Computed values

1. Al8PAs7 [R3m]: LDA (remark: doubtful: it includes the strain energy of another functional's geometry) E_form -0.5 eV/atom
2. Ca2VAsO7 [Cm], +1% uniaxial strain along [100]: HSE06 theoretical E_gap 5.3 eV
3. TiMoS3Se [P3m1], +0.75% uniaxial strain along [11-20]: PBEsol+DMFT theoretical E_gap 0.0 eV
4. V3Mo5 [P4/mmm]: r2SCAN (remark: without LO-TO splitting) maximum zone-center phonon frequency (no LO-TO splitting) 310 cm-1
5. HfPd [P21/m]: HSE06 (remark: doubtful: this method may have relaxed the cell to another structure than the given one) DOS within ~0.4 eV of EF 0.465 states/eV per atom
6. Ba2SSe [R-3m], on the lattice of Pb2SSe: MS0 theoretical E_gap 2.1 eV
7. zinc-blende InP [F-43m], +2.4% shear strain between [110] and [001]: PBEsol theoretical E_gap 0.5 eV; vs experimental value: unstrained InP (cubic (-43m), F-43m): band gap 1.35 eV
8. Cd2Zn2SeTe3 [P-4m2]: rSCAN (remark: doubtful: it includes the strain energy of another functional's geometry) E_form -0.6 eV/atom
9. NbNi6Sn [P4/mmm]: PET-OMat-S (machine-learned potential) (remark: without LO-TO splitting) maximum zone-center phonon frequency (no LO-TO splitting) 256 cm-1
10. CuZn2Al6 [P-62m]: MACE-MPA-0 (machine-learned potential) E_form 0.0 eV/atom
11. Cd4Hg2S3Te2Se [Cm]: PET-OMAD-S (machine-learned potential) bulk modulus B0 49 GPa
12. Ti4PtLi [P4/mmm], -2.4% biaxial strain in the (110) plane, other dimensions held: PBEsol (remark: without LO-TO splitting) maximum zone-center phonon frequency (no LO-TO splitting) 430 cm-1
13. GeF4 [I-43m]: rVV10 theoretical E_gap 4.8 eV
14. Al2BAs3 [Imm2]: HSE03 theoretical E_gap 1.3 eV
15. Ag2ZnSiTe4 [I-4]: PET-OMat-S (machine-learned potential) G_Hill 15.90 GPa, Young's modulus (Voigt–Reuss–Hill average) 42.27 GPa, C11 56.74 GPa, C12 35.08 GPa, C13 34.56 GPa, C33 50.19 GPa
16. Zr2SnPtSe4Te4 [Cm]: HSE06+D3(BJ) DOS within ~0.4 eV of EF 0.080 states/eV per atom, energy of mixing ΔE_mix (reference states: ZrPtSe2Te2 and ZrSnSe2Te2, both in space group Pm) 11.03 meV per atom
17. CdIn2SnN4 [I-42m], on the lattice of CdIn2GeN4: PBEsol lowest optical phonon frequency at Γ (imaginary shown as negative) 101.5 cm-1
18. Hf2SnS2Se4 [P3m1], +1% uniaxial strain along [11-20]: HSE06+D3(BJ) (remark: without LO-TO splitting) maximum zone-center phonon frequency (no LO-TO splitting) 343 cm-1
19. AlSc2In [Pmmm], on the lattice of MgSc2In: MACE-MPA-0 (machine-learned potential) lowest optical phonon frequency at Γ (imaginary shown as negative) 101.7 cm-1
20. CdGa2Te4 [R-3m]: rVV10 (remark: without LO-TO splitting) maximum zone-center phonon frequency (no LO-TO splitting) 222 cm-1; vs experimental value: CdGa2Te4 (I-4): highest zone-centre phonon 234 cm⁻¹ (Raman scattering)
21. Ba4P2O [Cmce]: MACE-MPA-0 (machine-learned potential) atomic volume 32 Å3/atom
22. Ca2Cu2SiGe [P-6m2]: r2SCAN DOS within ~0.2 eV of EF 0.749 states/eV per atom
23. HgSiF6 [R-3]: r2SCANh+SOC theoretical E_gap 4.8 eV
24. TaSi3CGe3 [R3m]: HSE12s+SOC theoretical E_gap 0.0 eV